beryllium difluoride in R3̄m, rhombohedral
functional: G₀W₀@r²SCAN
calculated electronic energy gap Eg in the G0W0 approximation: 14.10 eV

RhBi₁₆Lu₁₅O₄₈ in R3, rhombohedral
functional: r²SCANh
calculated band-gap energy (incl. SOC): 2.92 eV
crystallographic density Dx: 9.40 g/cm^3
energy relative to the most stable decomposition products: 54 meV per atom

SnCd₃ in Pmmn, orthorhombic, (010) face
functional: r2SCAN meta-GGA
remark: perhaps lowered by a distortion
surface energy: 0.31 J/m^2

AlCr₂ in I4/mmm, tetragonal, (103) face
functional: r2SCAN meta-GGA
electron work function: 4.82 eV

aluminium nitride in P4₂/mnm, tetragonal
functional: r2SCAN meta-GGA
elastic shear modulus: 109 GPa
elastic modulus (E): 276 GPa
measured: AlN (P63mc): shear modulus 131 GPa (ceramic, average over several tests, plate impact tests); AlN (hexagonal, P63mc): Young's modulus 310 GPa

platinum manganese in P4/mmm, tetragonal, (101) face
functional: r2SCAN meta-GGA
electron work function: 4.92 eV

Ni₅Ti₄Sb₅ in I4̄, tetragonal, (132) face, spin polarization neglected
functional: r2SCAN meta-GGA
surface energy: 1.52 J/m^2

YAl2BO6 in P21/c
functional: r2SCAN meta-GGA
magnetic moment per atom: 0.00 μB per atom

Cd₂MgBi₂Br₁₂ in P3̄1m, trigonal
functional: r2SCAN meta-GGA
crystallographic density Dx: 4.81 g/cm^3
atomisation energy per atom: 2.50 eV per atom

magnesium heptaboride in Cmmm, orthorhombic
functional: r²SCAN+rVV10
magnetic moment per atom: 0.00 μB per atom

Hf2TiWC4 in P2/m
functional: r2SCAN meta-GGA
magnetic moment per atom: 0.00 μB per atom

NiFe₄Si₃ in P3̄1m, trigonal
functional: r2SCAN meta-GGA
mean atomic volume: 11.3 Å3/atom

Mg₂GeSiP₄ in I4̄, tetragonal
functional: r²SCAN+rVV10
crystallographic density Dx: 2.66 g/cm^3
energy relative to the most stable decomposition products: 5 meV per atom
atomisation energy per atom: 3.79 eV per atom

Bi2MgO6 in P42/mnm
functional: HSE06 hybrid DFT
calculated bandgap energy: 1.04 eV
measured: optical gap 1.61 eV (diffuse reflectance)

BiCuP2Se6 in C2/c
functional: HSE06+D3
enthalpy of formation: -0.22 eV per atom

spinel cobalt(II) chromite in Fd3̄m, cubic
functional: r2SCAN meta-GGA
calculated direct band gap: 1.68 eV
measured: band gap 2.5 eV (single crystal, 10 K, optical conductivity onset from reflectivity)

Hf₄Si₅Se in Cmcm, orthorhombic
functional: r2SCAN meta-GGA
mean atomic volume: 17.1 Å3/atom

rhombohedral aluminium trifluoride, (101̄0) face
functional: RPBE
remark: relaxed again to an a axis 6% longer than its try's
E_ads(H) from RPBE: 2.28 eV

BaLuO2H in C2
functional: a learned potential, harmonic, on a structure that the potential relaxed and DFT didn't
minimum optical mode frequency at Γ from a machine-learning force field (MLFF, imaginary modes negative): -48 cm^-1
maximum phonon frequency at Γ from a machine-learned interatomic potential (no NAC): 1523 cm^-1
lowest phonon frequency at cell-doubling wavevectors from a machine-learning potential (negative if imaginary): -29 cm^-1
frequency of the most unstable phonon mode with a machine-learned interatomic potential (negative, or 0 if all modes are stable): -48 cm^-1
MLIP maximum phonon frequency: 1543 cm^-1

rock-salt CaO in Fm-3m
functional: r2SCAN meta-GGA
magnetic moment per atom: 0.00 μB per atom

K3Na(SeO4)2 in C2/c, (10-1) surface
functional: r2SCAN meta-GGA
surface energy: 0.42 J/m^2

Ba₅Ag₂TeO₁₄P₂ in R3̄m, rhombohedral
functional: r2SCAN meta-GGA
crystallographic density Dx: 5.94 g/cm^3
energy relative to the most stable decomposition products: 28 meV per atom
atomisation energy per atom: 5.15 eV per atom

WTaHf₃Si₃N in P3̄1m, trigonal, (0001) face
functional: DFT (PBEsol)
electron work function: 3.71 eV

aurous iodide in Cmcm, orthorhombic, (010) face
functional: r²SCAN+rVV10
electron work function: 5.05 eV